Calculations on tetragonal Ti₅S₄ (space group #87) with r2SCAN meta-GGA yield a volume of 16 Å³ per atom.

With HSE06 hybrid DFT, we obtain for monoclinic Cs₂AsP₂ (space group #12) a volume of 38 Å³ per atom.

With r2SCAN meta-GGA, we obtain for monoclinic Sr₃PbZr₄Se₁₂ (space group #6) a volume of 26 Å³ per atom.

With HSE06 hybrid DFT, we obtain for tetragonal Sr₂MgS₂I₂ (space group #139) a volume of 30 Å³ per atom.

Calculations on trigonal Sr₃Al₃Ge₂NbO₁₄ (space group #150) with r2SCAN meta-GGA yield a volume of 13 Å³ per atom.

Calculations on ZrS (space group P4/nmm) with SOGGA yield a volume of 17 Å³ per atom. In the lab, it shows a volume of 19.88 Å³/atom (diffraction).

Calculations on orthorhombic ordered Ta₀.₇₅Nb₀.₂₅C (space group #42) with DFT (PBEsol) yield a volume of 11 Å³ per atom.

With r2SCAN meta-GGA, we obtain for trigonal RhPd₂In₆ (space group #164) a volume of 22 Å³ per atom.

Calculations on hexagonal ScCu₃Ga₂ (space group #194) with r2SCAN meta-GGA yield a volume of 14 Å³ per atom.

Calculations on rock-salt lanthanum nitride (space group #225) with HSE06 hybrid DFT yield a volume of 18 Å³ per atom. As measured, it has a volume of 18.30 Å³/atom (diffraction).

With MACE-MPA-0 (machine-learned potential), we obtain for orthorhombic GeO₂ (germania) (space group #33) a volume of 17 Å³ per atom. In the lab, GeO2 (P42/mnm) shows a volume of 9.21 Å³/atom (diffraction).

Calculations on hexagonal TiSiO₄ (titanium orthosilicate) (space group #186) with HSE06 hybrid DFT yield a volume of 20 Å³ per atom.

Calculations on cubic WCr (space group #221) with PET-OMat-S (machine-learned potential) yield a volume of 14 Å³ per atom.

With PET-OMAD-S (machine-learned potential), we obtain for RbSnInCl6 (space group P312) a volume of 33 Å³ per atom.

Calculations on monoclinic Zn₃Se₂Te (space group #9) with r²SCAN+D4 yield a volume of 24 Å³ per atom.

With DFT (PBEsol), we obtain for trigonal Rb₂LiRhH₆ (space group #164) a volume of 15 Å³ per atom.

Calculations on monoclinic V₃Co₇ (space group #12) with DFT (PBEsol) yield a volume of 11 Å³ per atom.

Calculations on orthorhombic ZrTiNi₂InSb (space group #43) with HSE06 hybrid DFT yield a volume of 18 Å³ per atom.

With DFT (PBEsol), we obtain for orthorhombic WCrB (space group #71) a volume of 11 Å³ per atom.

With PET-OMat-S (machine-learned potential), we obtain for orthorhombic Ni₅GeAs₂ (space group #71) a volume of 13 Å³ per atom.

Calculations on tetragonal MoIr (space group #123) with MACE-MPA-0 (machine-learned potential) yield a volume of 15 Å³ per atom. In experiments on MoIr (Pmma), the volume is 14.64 Å³/atom (diffraction).

Calculations on trigonal KNaTeBr₆ (space group #149) with DFT (PBEsol) yield a volume of 36 Å³ per atom.

Calculations on Fr5HF4 (space group I4/m) with HSE06 hybrid DFT yield a volume of 31 Å³ per atom.

Calculations on trigonal AlSiS₃ (space group #162) with SevenNet-l3i5 (machine-learned potential) yield a volume of 20 Å³ per atom.

With rev-vdW-DF2, we obtain for monoclinic ordered CuSbSe₀.₅S₀.₅Te (space group #10) a volume of 25 Å³ per atom.

Calculations on rhombohedral InGaCrAlO₆ (space group #146) with DFT-LDA yield a volume of 10 Å³ per atom.

With DFT (PBEsol), we obtain for orthorhombic YSc₂PtGa₃Ge₂ (space group #38) a volume of 18 Å³ per atom.

With DFT (PBEsol), we obtain for tetragonal ordered MgS₀.₈Te₀.₂ (space group #87) a volume of 19 Å³ per atom.

With r²SCAN+D3(BJ)-ATM, we obtain for monoclinic Rb₂AgCl₇ (space group #12) a volume of 29 Å³ per atom.

With PET-MAD-S 1.6 (machine-learned potential), we obtain for orthorhombic Rb₃TlTa₂S₂Br₁₀ (space group #25) a volume of 32 Å³ per atom.

Calculations on tetragonal Ag₂AuNTe₄ (space group #113) with r2SCAN meta-GGA yield a volume of 27 Å³ per atom.

Calculations on Mg2Cd3Te5 (space group Imm2) with r2SCAN meta-GGA yield a volume of 35 Å³ per atom.